Calculated properties

In the lab, RuAl (Pm-3m) shows a volume of 13.39 Å³/atom (diffraction). With PBEsol, we obtain for ruthenium aluminide (space group P2₁3) a volume of 13.7 Å³/atom.
When unstrained BN (P63/mmc) is measured, the volume is 9.04 Å³/atom (diffraction). With r2SCAN+rVV10, we obtain for boron nitride (space group P6₃/mmc) (+2% equibiaxial strain in (0001)) a volume of 9.3 Å³/atom.
Measurements on unstrained Mg (P63/mmc) find a volume of 23.24 Å³/atom (diffraction). Calculations on hcp Mg (space group P63/mmc) (-0.8% biaxial strain in the (11-20) plane) with PBEsol yield a volume of 22.2 Å³/atom.
With MACE-MPA-0 (machine-learned potential), we obtain for Mn₅Co₃Pt₂ (space group P4/mmm) a volume of 13.2 Å³/atom.
Calculations on Fe3Co4 (space group R-3m) with MEAM (force field) yield a volume of 11.5 Å³/atom.
In the lab, GeS (Pnma) shows a volume of 20.54 Å³/atom (diffraction). With SevenNet-l3i5 (machine-learned potential), we obtain for rock-salt GeS (space group Fm-3m) a volume of 20.2 Å³/atom.
Calculations on MoTa₃O₈ (space group Cm) (at 6 GPa) with PBE yield a volume of 13.0 Å³/atom.
With PBEsol, we obtain for PbSn₄Se₅ (space group I4/mmm) ([100] axis strained uniaxially by +1.5%) a volume of 26.8 Å³/atom.
Experimentally, unstrained PdPb2 (I4/mcm) has a volume of 22.95 Å³/atom (diffraction). Calculations on PdPb2 (space group I4/mcm) (+0.5% biaxial strain in the (001) plane) with PBE yield a volume of 24.8 Å³/atom.
Measurements on TiSb (P63/mmc) find a volume of 22.91 Å³/atom (diffraction). Calculations on zinc-blende titanium monoantimonide with r2SCAN yield a volume of 30.4 Å³/atom.
Calculations on HfMoN₂ (space group P6̄m2) (-0.75% equibiaxial strain in (0001)) with PET-OMAD-S (machine-learned potential) yield a volume of 10.4 Å³/atom.
With PBE, we obtain for In₄AlP₅ (space group I4̄) a volume of 25.2 Å³/atom.
Calculations on VNbO₄ (space group I4̄m2) (-0.5% equibiaxial strain in (100)) with MACE-MPA-0 (machine-learned potential) yield a volume of 12.8 Å³/atom.
In experiments on unstrained Hf2Au (I4/mmm), the volume is 20.19 Å³/atom (diffraction). Calculations on Hf2Au (space group I4/mmm) (+4.5% biaxial strain in the (001) plane) with revPBE yield a volume of 21.3 Å³/atom.
Measurements on HfPtSi (Pnma) find a volume of 15.91 Å³/atom (diffraction). With AM05, we obtain for HfPtSi (space group Pnma) a volume of 15.8 Å³/atom.
Calculations on Cu2CoAl (space group P-3m1) (-0.75% uniaxial strain along [0001]) with EAM (force field) yield a volume of 12.6 Å³/atom.
With PBE, we obtain for Si₆C₅Ge (space group Cm) (-1.2% equibiaxial strain in (001)) a volume of 11.7 Å³/atom.
Calculations on Ga₆N₅P (space group Cm) with GFN1-xTB (tight binding) yield a volume of 14.6 Å³/atom.
Calculations on SnSi₂O₆ (space group C2) ([100] axis strained uniaxially by -1.5%) with rigid-ion Morse (force field) (remark: doubtful: it relaxed to a cell whose proportions differ from the given one's by over 8%) yield a volume of 14.7 Å³/atom.
As measured, TaRu (P4/mmm) has a volume of 15.79 Å³/atom (diffraction). Calculations on TaRu (space group R-3m) with SevenNet-0 (machine-learned potential) yield a volume of 16.5 Å³/atom.
Calculations on Cs₂RbInF₆ (space group Fm3̄m) ([111] axis strained uniaxially by -3%) with PBEsol yield a volume of 20.9 Å³/atom.
With PBE, we obtain for TiNbO₄ (space group Cmmm) a volume of 11.3 Å³/atom.
Calculations on BePbN₂ (space group P6̄m2) with LDA yield a volume of 14.0 Å³/atom.
With PBEsol, we obtain for In₂GaAlS₆ (space group Cm) a volume of 20.7 Å³/atom.